Formula; Symmetry; System; experiment; Method; Remark; Result
(10-10)-oriented Ga3LiNa2S3Se3 surface; P31m; 11.1 Å thick film; -; HSE06@PBE; doubtful: the cells may differ in a second way, such as a distortion that only some of them made, so their differences needn't come from the stated change; electron affinity (EA) 3.63 eV
FePtGeSi; P21; -; -; PBEsol; doubtful: it includes the strain energy of another functional's geometry; formation enthalpy -0.33 eV atom⁻¹
Ag3AsO4 (silver orthoarsenate); P-43n; -; band gap = 1.6 eV (powder); PBEsol; -; calculated band gap 0.00 eV
Ge2PbSi16Sn; Pm; -; -; PBE; -; ΔH_mix relative to SnGeSi8 (R3m) and PbGeSi8 (R3m) 0.320 meV/atom
AuLiGa; F-43m; Cu substituting for Li, 12.5% Cu; -; PBEsol; -; "unit cell dimension a 5.991 Å; ⟨d⟩ from the doped site to its 4 NNs 2.572 Å; per-atom volume change ΔV/V_0 -0.900 %"
(110)-oriented alpha-molybdenum disilicide surface; -; 4.6 Å thick film; MoSi2 (I4/mmm): work function = 4.73 eV; AM05; -; electron work function 4.11 eV
SSeTeZn3; Cm; -; -; PBE; -; volume per atom 24.1 Å³ per atom
YLuO3; P3m1; -; -; SevenNet-0 (machine-learned potential); -; formation enthalpy -3.58 eV atom⁻¹
L12 Au3Pt; -; -; -; PBEsol; -; formation enthalpy 0.04 eV atom⁻¹
WMo3 intermetallic; P4/mmm; -; -; PBEsol; doubtful; average electron speed at the Fermi level 4.982 10⁵ m/s
(110)-oriented C2GeSi surface; P4/mmm; 6.4 Å thick film; -; PBE; doubtful; electronic DOS in a window of about ±0.2 eV centered on the Fermi energy 0.414 states/eV per atom
(11-20)-oriented LiNbO3-type magnesium metasilicate surface; -; 9.7 Å thick film; -; r2SCAN+rVV10; -; E_vac − E_VBM 6.78 eV